compound  space group  case  method  calculated Eg [eV]  observed
cinnabar-type mercuric selenide  -  -  HSE06  1.80  HgSe (F-43m): band gap = 0.0 eV (zero-gap material)
Zn4TeSe2S  I-42m  -  HSE06  2.33  -
LiZn3S3Cl  Pmn21  -  HSE06  3.69  -
Hf2TiS6  P-3m1  start: r²SCAN  GW (G0W0 from r2SCAN)  1.46  -
Cs2CaO2  Ibam  -  G0W0 with spin-orbit coupling  4.29  -
GdCu18In9Ga8O36  P-3m1  -  HSE06  1.88  -
Na5O2(OH)  Cmc21  -  HSE06  3.63  -
dimagnesium titanate (Mg2TiO4)  Pnma  -  HSE06  6.25  -
HfMo15C8  P1  -  r2SCAN  0.00  -
Na2ZnH2Te  Imm2  -  r2SCAN+rVV10  2.68  -
CdZnBeSe3  C2221  -  r2SCAN+rVV10  2.17  -
ZnInGa2As3Te  Pmn21  -  HSE06  0.99  -
Sr10Co4N9  P4/n  -  HSE06  1.01  -
Li2H3IO6  Cm  -  HSE06  4.52  -
SrTiN2  P4/nmm  -  r2SCAN+rVV10  1.16  band gap = 1.63 eV (polycrystal, optical absorption edge)
double perovskite Ca2GdTaO6  -  -  r2SCAN  4.31  -
Sn3O4F4  P2/c  -  DD-RSH-CAM with spin-orbit coupling  6.33  -
Zr2ON2  Ibca  -  HSE06  2.73  -
RbAg2TaSe4  I222  -  DD-RSH-CAM with spin-orbit coupling  1.59  -
Sc4Se2S  Cmmm  -  r2SCAN  0.00  -
BaLa2PdPt2  Pnma  -  r2SCAN+rVV10  0.00  -
Sr12Be17O29  F-43m  -  HSE06  4.82  -
Cd(NH3)F2  R3m  -  r2SCAN+D4  3.56  -
Mg3Ti2N4  P-3m1  -  r2SCAN  0.00  -
Na3TaSe4  I-43m  -  HSE06  2.40  -
LiLa2NbO6  P21/c  -  HSE06  5.16  -
Mg3AsN  P63/mmc  -  HSE06  0.35  -
half-Heusler HfPtGe  -  -  HSE06  1.50  -
Cs2KYH6  R-3m  -  r2SCAN  3.38  -
Li3GeBO5  Pna21  -  HSE06  6.70  -
Ca8PtGe15O40  Cm  -  r2SCANh  2.69  -
YNiSi3  Cmmm  -  r2SCAN  0.00  band gap = 0 eV (a metal, no gap)